Hf₂Ti₂NbN₅ (hafnium titanium niobium nitride) (R3̄m, rhombohedral) / DFT (PBEsol) / volume per atom: 10.4 Å³ per atom
PtNi (P213) / HSE06 hybrid DFT / DOS within ~0.2 eV of EF: 0.296 states/eV per atom / spin polarization near the Fermi level: -31.43 % / maximum site-projected spin moment: 1.423 Bohr magnetons [experiment: Ni0.5Pt0.5 (alloy, Fm-3m): ordered moment 0.28 μB (for Ni, magnetic diffuse neutron scattering)]
C7F9N (Fdd2) / r²SCAN+D4 / formation energy per atom: -1.16 eV per atom
CsNbI5Cl (P1) / evGW0@r²SCAN / calculated bandgap: 1.87 eV
AgYS₂ (silver yttrium sulfide) (R3m, rhombohedral) / SCAN / volume per atom: 23.5 Å³ per atom
ZrPd₂In intermetallic (P4/mmm, tetragonal) / r2SCAN meta-GGA / elastic stiffness coefficient c13: 93.25 GPa / elastic stiffness coefficient c33: 162.2 GPa / elastic stiffness coefficient c44: 27.74 GPa / ν (Hill average): 0.375 / longitudinal sound velocity vl (polycrystalline): 4.169 km s⁻¹ / polycrystalline shear wave velocity: 1.866 km s⁻¹
ZrGe₂O₆ (P3̄1m, trigonal) / r2SCAN meta-GGA / formation energy per atom: -2.49 eV per atom
ordered Hf₀.₅Zr₀.₅O₂ (I4₁/a, tetragonal), (001) in-plane biaxial strain of +1% / DFT (PBEsol) (remark: without LO-TO splitting) / highest optical phonon frequency at Γ: 683 cm^-1
Co9Cu5 (Amm2), +3.6% biaxial strain in the (001) plane, other dimensions held / MEAM (force field) / E_strain: 26.53 meV/atom / average in-plane stress (tensile positive): 11.24 GPa
VPd₅ intermetallic (Cmmm, orthorhombic), (100) in-plane biaxial strain of -0.8% / r2SCAN meta-GGA / DOS within ~0.2 eV of EF: 0.993 states/eV per atom / spin polarization near the Fermi level: 49.01 % / maximum site-projected spin moment: 1.573 Bohr magnetons / E_strain: 1.076 meV/atom / average in-plane stress (tensile positive): -1.546 GPa
ReMoSe₄ (rhenium molybdenum selenide) (Cmmm, orthorhombic) / PBEsol+DMFT / largest persistent d-electron local moment in the paramagnet: 0.240 Bohr magnetons / largest unscreened (instantaneous) d-shell local moment: 1.820 Bohr magnetons / mass enhancement m*/m: 1.088
americium oxychloride (AmOCl), 2D form / DFT (PBEsol) (remark: doubtful) / workfunction: 5.15 eV
Au2CuSn (P4/mmm) / HSE06 hybrid DFT / formation energy per atom: -0.02 eV per atom
MgVF6 (C2/m) / HISS / calculated bandgap: 3.74 eV
Ru3As (Pm-3n) / DFT (PBEsol) / crystallographic density Dx: 11.21 g/cm3 / avg. NN distance rNN: 2.481 Å / unit-cell edge length a: 4.820 Å / Ru-site bond length averaged over the 14 nearest neighbours: 2.801 Å
BaCu2Se2 (Pnma) / r2SCAN meta-GGA / longest center-to-vertex distance in the Ba coordination polyhedron: 3.661 Å